DFT results

| Crystal | Space group | System | Theory | Remark | Calculated E$_{gap}$ [eV] | expt. |
|---|---|---|---|---|---|---|
| orthorhombic Al$_3$B$_5$N$_8$ | No. 44 | - | r2SCAN meta-GGA | - | 2.05 | - |
| demicheleite-(Br) (BiSBr) | No. 62 | ε$_{biax}$ = +3% in the (100) plane | HSE06@PBE | - | 2.52 | unstrained BiSBr (Pnma): band gap = 1.95 eV (experimental value quoted from Springer Materials) |
| InGaS2 | P-6m2 | - | LDA (VWN) | - | 0.81 | - |
| monoclinic Ga$_2$O$_3$ | - | under uniaxial strain of +4.5% in the [100] direction, other dimensions fixed | DFT (PBEsol) | - | 1.84 | unstrained Ga2O3 (β, C2/m): band gap = 4.6 eV |
| trigonal In$_3$P$_2$As | No. 156 | - | optB88-vdW | doubtful: the gap is so narrow that the bands may be crossed or inverted | 0.11 | - |
| zinc-blende SnC | - | - | GW (G₀W₀@PBE) | - | 1.33 | - |
| Te3O4 | Pmmm | at 6 GPa | HSE03 | - | 0.42 | - |
| Sr2MgOsO6 | Fm-3m | +6.75% shear strain between [110] and [001] | DFT (PBE) | - | 0.00 | - |
| 8H-ZnS | P63mc | +0.5% biaxial strain in the (10-10) plane | PBEsol+D3 | - | 2.36 | unstrained ZnS (8H, P63mc): band gap = 3.83 eV |
| monoclinic Pb$_3$Sn$_3$S$_5$Se | No. 8 | ε$_{biax}$ = -1.5% in the (001) plane | PBE0 | - | 0.35 | - |
| rhombohedral ZnHgSSe | No. 160 | ε$_{biax}$ = +1% in the (0001) plane | HSE06@PBE | - | 1.19 | - |
| tetragonal Ba$_2$TiSnO$_6$ | No. 123 | ε$_{biax}$ = +1% in the (001) plane | PBEsol0 | - | 3.96 | - |
| monoclinic LaScO$_3$ | No. 12 | at 12 GPa | DFT-LDA | - | 3.55 | LaScO3 (Pnma) at ambient pressure: band gap = 6.0 eV (onset of optical conductivity) |
| Cu2InAlSe4 | P-3m1 | - | HSE06 hybrid DFT | - | 1.52 | - |
| chalcopyrite ZnGeAs$_2$ | - | - | HSE03 | - | 0.91 | band gap = 1.15 eV (chalcopyrite, at Γ) |
| cubic HfMoCo$_4$ | No. 216 | - | AM05 | - | 0.00 | - |